We ran PET-OMat-S (machine-learned potential) on KNaPb2Br6 (R3, no. 146) and found that its E_form is -1.36 eV per atom.

We ran revTPSS on TaNb2Sb3 (I4_1md, no. 109) (remark: doubtful: it includes the strain energy of another functional's geometry) and found that its E_form is -0.18 eV per atom.

We ran DFT-PBEsol on Ge3CO8 (C2, no. 5) and found that its E_form is -1.46 eV per atom.

When ordered Mo0.5W0.5Au5 (C2/m, no. 12) is calculated with hybrid DFT (HSE06), the E_form is 0.32 eV per atom.

We ran DFT (r2SCAN) on Pb2SnS2Se (I4/mmm, no. 139) and found that its E_form is -0.58 eV per atom.

We ran DFT-PBEsol on ordered Ba0.5Ca0.5Si2 (P-3m1, no. 164) and found that its E_form is -0.42 eV per atom.

We ran SOGGA on Cu2GeSe3 (P31m, no. 157) and found that its E_form is -0.13 eV per atom. Measurements on Cu2GeSe3 (Cc) find a formation enthalpy of -170 kJ/mol (at 298 K, by electromotive force measurements).

When Y4HfZrZn6 (C2/m, no. 12) is calculated with DFT (r2SCAN), the E_form is -0.29 eV per atom.

We ran DFT-PBEsol on K2BaSrI6 (R3, no. 146) and found that its E_form is -1.80 eV per atom.

We ran DFT-PBEsol on BaCdPt2Al (I-4m2) (remark: doubtful: it relaxed to a cell whose proportions differ from the given one's by over 8%) and found that its E_form is -0.64 eV per atom.

We ran PET-OMat-S (machine-learned potential) on Cd2HgMgSSe3 (Pm, no. 6) and found that its E_form is -0.68 eV per atom.

We ran RPA@r²SCAN on LiGaSn2O6 (R3, no. 146) and found that its E_form is -2.02 eV per atom.

We ran vdW-DF3-opt2 on CsRbNaP (P63mc) and found that its E_form is -0.29 eV per atom.

When NiAl (P2_13, no. 198) is calculated with SevenNet-l3i5 (machine-learned potential), the E_form is -0.65 eV per atom. When NiAl (CsCl type, Pm-3m) is measured, the formation enthalpy is -28.3 kcal/mol (298 K).

We ran PBEsol+D3 on Cd4SSeTe2 (P-42m, no. 111) and found that its E_form is -0.41 eV per atom.

When Nb2AuC (R-3m) is calculated with DFT-PBEsol, the E_form is -0.48 eV per atom.

We ran DFT (r2SCAN) on Hf2ZrTiN4 (P-6m2) and found that its E_form is -1.83 eV per atom.

When CsRb2Ir3Te6 (Cm, no. 8) is calculated with DFT (r2SCAN), the E_form is -0.62 eV per atom.

When AuAgIn (P4/nmm, no. 129) is calculated with hybrid DFT (HSE06) (remark: doubtful: it includes the strain energy of another functional's geometry), the E_form is -0.12 eV per atom.

When TaIrAu (Imm2) is calculated with DFT (LDA) (remark: doubtful: it includes the strain energy of another functional's geometry), the E_form is -0.36 eV per atom.

We ran DFT-PBEsol on Sr4Po3S (Pm-3m, no. 221) and found that its E_form is -1.56 eV per atom.

We ran hybrid DFT (HSE06) on Li5HBr3F (Cm) and found that its E_form is -1.63 eV per atom.

When BaAu2GaGe (I-4m2, no. 119) is calculated with DFT (r2SCAN), the E_form is -0.55 eV per atom.

We ran DFT (r2SCAN) on BaBi2ZrO6 (R-3) and found that its E_form is -2.28 eV per atom.